1. tetragonal Bi₂OS₂ (space group P4/nmm), pressurized to 2 GPa: CHGNet 0.3.0+D3(BJ) (machine-learned potential) volume 20.1 Å³ per atom
2. Cu3Au-type TiPt₃, +0.5% strain applied along the [001] axis: HSE volume 15.0 Å³ per atom; vs expt.: unstrained TiPt3 (Pm-3m): volume = 14.80 Å³/atom (diffraction)
3. CaMg5ZnCu (space group C2): MACE-MPA-0 (machine-learned potential) volume 22.6 Å³ per atom
4. orthorhombic HfTeF₂ (space group Pmmn): GGA-PBEsol volume 15.0 Å³ per atom
5. orthorhombic MgCd₃S₃Se (space group Pmmm): BEEF-vdW volume 21.3 Å³ per atom
6. rhombohedral NiAg₂Mn₂O₆ (space group R3), pressurized to 6 GPa: SevenNet-0 (machine-learned potential) volume 11.4 Å³ per atom
7. Fe3B (space group Pnma), +1% biaxial strain in the (010) plane: r²SCAN (remark: doubtful) volume 10.1 Å³ per atom
8. tetragonal Mn₂PtNi₉ (space group P4/mmm): MACE-MPA-0 (machine-learned potential) volume 11.7 Å³ per atom
9. monoclinic K₂Li₄LuScSb₄ (space group C2/m): GGA-PBEsol volume 25.5 Å³ per atom
10. scheelite-type LuVO4 (space group I41/a), -1.2% biaxial strain in the (110) plane: r²SCAN volume 11.2 Å³ per atom; vs expt.: unstrained LuVO4 (I41/amd): volume = 12.80 Å³/atom (298 K, diffraction)
11. trigonal W₃TiS₇Te (space group P3m1): r2SCAN+D3(BJ) volume 19.0 Å³ per atom
12. monoclinic CuGaOS (space group P2₁/c): r²SCAN volume 16.8 Å³ per atom
13. GaAl7N2As6 (space group Pm): r²SCAN volume 19.4 Å³ per atom
14. orthorhombic La₂Cu₂O₅ (space group Pbam), biaxially strained by +0.8% in the (100) plane: r²SCAN volume 12.4 Å³ per atom; vs expt.: unstrained La2Cu2O5 (Pbam): volume = 12.53 Å³/atom (diffraction)
15. Ca2CuO3 (space group Immm): WC volume 12.3 Å³ per atom; vs expt.: volume = 12.56 Å³/atom (diffraction)
16. chalcopyrite copper indium disulfide, pressurized to 6 GPa: GGA-PBEsol volume 19.5 Å³ per atom; vs expt.: CuInS2 (I-42d) at ambient pressure: volume = 21.20 Å³/atom (diffraction)